Calculated properties

1. intermetallic CrCo (space group Cm): r2SCAN Fermi-level DOS projected onto Cr 3d orbitals (per eV per Cr atom) 0.99, Fermi-level DOS projected onto Co 3d orbitals (per eV per Co atom) 1.02
2. C18H8B2N4S4 (space group P-1): r²SCAN+rVV10 volume 12.4 A^3/atom; vs experiment: volume 13.07 Å³/atom (173 K, diffraction)
3. yellow-phase rubidium lead iodide: r²SCAN+rVV10 energy separation between the two highest valence bands 0.00 eV
4. PtIrGe₆S₂ (space group P1̄): r2SCAN ρλ product along the least favorable axis 50.3 ×10⁻¹⁶ Ω m²
5. cesium potassium neptunium fluoride Cs₃K₂NpF₉ (space group P3̄m1): r²SCAN+U magnetization M 0.20 Bohr magnetons per atom
6. NH4BeCl3 (space group P1): r²SCAN+rVV10 N 2p PDOS per atom integrated over occupied states 4.2, nitrogen 2p band centre (filled states only, valence band top at zero) -7.48 eV, H 1s PDOS per atom integrated over occupied states 0.5, hydrogen 1s band centre (filled states only, valence band top at zero) -7.47 eV, Cl 3p PDOS per atom integrated over occupied states 5.4, chlorine 3p band centre (filled states only, valence band top at zero) -1.51 eV
7. RbSiH5 (space group Ima2): r2SCAN E_form -0.13 eV/atom
8. gadolinium zirconium oxide Gd₃ZrO (space group Pm3̄m): r2SCAN interband contribution to ε2 at 3 eV 10, interband contribution to ε2 at 5 eV 3.9
9. Cs2ZnNiF6 (space group R-3m): HSE06 theoretical Eg^dir 6.23 eV
10. intermetallic Ti₅Fe₄Ir (space group P4/mmm): r2SCAN reflectivity at 450 nm 48 %, reflectivity at 550 nm 50 %, reflectivity at 633 nm 53 %, reflectivity at 650 nm 53 %
11. La8Mg2Ag (space group C2/m): r2SCAN volume 33.6 A^3/atom
12. NiO₂F (space group C222₁): r2SCAN average nickel spin moment with its induced spin polarisation included 1 μ_B
13. potassium scandium plutonium sulfide K₄ScPu₃S₈ (space group R3̄m): r²SCAN+rVV10 E_form -1.99 eV/atom
14. Sn₄TeSe₄ (space group I4/m): r²SCAN+rVV10 electronic density of states N(EF) with SO coupling 0.42 per eV per atom
15. intermetallic La₆RhIr₂Pt (space group R3): r2SCAN elastic constant C11 72.4 GPa, elastic constant C12 39.8 GPa, elastic constant C13 37.2 GPa, elastic constant C33 68.9 GPa, elastic constant C44 22.2 GPa, elastic constant C14 -0.7 GPa
16. low-temperature GaLiSi₂O₆ clinopyroxene: HSE06 theoretical Eg^dir 6.58 eV, theoretical fundamental gap including spin–orbit effects 6.58 eV
17. intermetallic ScTiCoRu (space group F4̄3m): r2SCAN bare conduction-electron plasma energy Ep 3.66 eV, lowest volume plasmon energy Ep 14.02 eV, total solar absorptance of an opaque surface 45 %, visible light transmission (VLT) through a 10 nm film 18 %, mean imaginary dielectric constant ε₂ due to interband transitions at wavelengths of 800 to 2500 nm 32
18. intermetallic Hf₂Zn₂In (space group Cmmm): r2SCAN plasma energy 3.68 eV, √⟨v_F²⟩ 5.06 ×10⁵ m/s, product of electrical resistivity ρ and carrier mean free path λ 19.0 ×10⁻¹⁶ Ω m², ωp,min 3.39 eV, maximum plasma frequency 4.08 eV, ρλ product along the best axis 15.6 ×10⁻¹⁶ Ω m²
19. rubidium potassium indium bromide RbK₂In₃Br₆ (space group C2/m): r²SCAN+rVV10 volume 36.2 A^3/atom
20. intermetallic Fe₂HfSn (space group Fm3̄m): r2SCAN bare conduction-electron plasma energy Ep 2.59 eV, lowest volume plasmon energy Ep 17.97 eV, total solar absorptance of an opaque surface 49 %, visible light transmission (VLT) through a 10 nm film 37 %, mean imaginary dielectric constant ε₂ due to interband transitions at wavelengths of 800 to 2500 nm 32
21. ScGeSe3 (space group Cmc21): r²SCAN+rVV10 (remark: elastically unstable) elastic constant C11 102 GPa, elastic constant C12 15.6 GPa, elastic constant C13 28.8 GPa, elastic constant C22 40.1 GPa, elastic constant C23 16.6 GPa, elastic constant C33 100 GPa
22. Fr2NpI6 (space group Fm-3m): r²SCAN+U Np 6d PDOS per atom integrated over occupied states 2.4, Np 5f PDOS per atom integrated over occupied states 3.9, neptunium 5f band centre (filled states only, valence band top at zero) -1.29 eV, I 5p PDOS per atom integrated over occupied states 5.3, iodine 5p band centre (filled states only, valence band top at zero) -1.16 eV
23. HgCu₂GeTe₂Se₂ (space group Fmm2): r²SCAN+rVV10 total solar absorptance of an opaque surface 65 %, visible light transmission (VLT) through a 10 nm film 47 %, spectral extent of optical hyperbolicity 0.00 eV, mean imaginary dielectric constant ε₂ due to interband transitions at wavelengths of 800 to 2500 nm 7.7
24. intermetallic Mg₅Pd₄Zn (space group P4/mmm): r2SCAN Fermi-level DOS projected onto Pd 4d orbitals (per eV per Pd atom) 0.16, Fermi-level DOS projected onto Zn 3d orbitals (per eV per Zn atom) 0.003
25. intermetallic Ca₅Pd₄Zn (space group P4/mmm): r2SCAN ratio of absorption cross-section to particle volume for a small sphere suspended in water at wavelengths of 400 to 700 nm 42 μm²/μm³, ratio of absorption cross-section to particle volume for a small sphere suspended in water at wavelengths of 700 to 1350 nm 3.1 μm²/μm³
26. yttrium molybdenum oxide Y₂MoO₆ (space group I4₁/acd): r²SCAN shifted to the HSE06 gap static refractive index n(0) 2.12, electronic contribution to the dielectric constant 4.48, RI at 589 nm 2.18, birefringence in the long-wavelength limit 0.080, Δn at 589 nm 0.090, Abbe number (νd) 26
27. intermetallic Hf₃Pd₂ZnAl₃ (space group P6̄2m): r2SCAN reflectance dip wavelength 530 nm, reflectance at the dip 53 %
28. Gd₂GeAt₂ (space group R3̄m): r²SCAN+rVV10 magnitude of ms(Gd) with SOC 7.04 μ_B
29. K₃Sb₂Cl₉ (space group P3̄m1): r²SCAN+rVV10 average K Bader charge 0.91 e, average Sb Bader charge 1.68 e, average Cl Bader charge -0.68 e
30. EuLi₂SiO₄ (space group I4̄2m): r2SCAN average Li Bader charge 0.89 e, average Eu Bader charge 1.57 e, average Si Bader charge 3.29 e, average O Bader charge -1.66 e
31. PaRb₂I₄Cl₂ (space group C2/m): r²SCAN+rVV10 shifted to the HSE06 gap static refractive index n(0) 1.81, electronic contribution to the dielectric constant 3.28, RI at 589 nm 1.85, birefringence in the long-wavelength limit 0.079, Δn at 589 nm 0.091, Abbe number (νd) 33
32. intermetallic NbNi₂Ir (space group Pmmn): r2SCAN mean imaginary dielectric constant ε₂ due to interband transitions at wavelengths of 800 to 2500 nm 54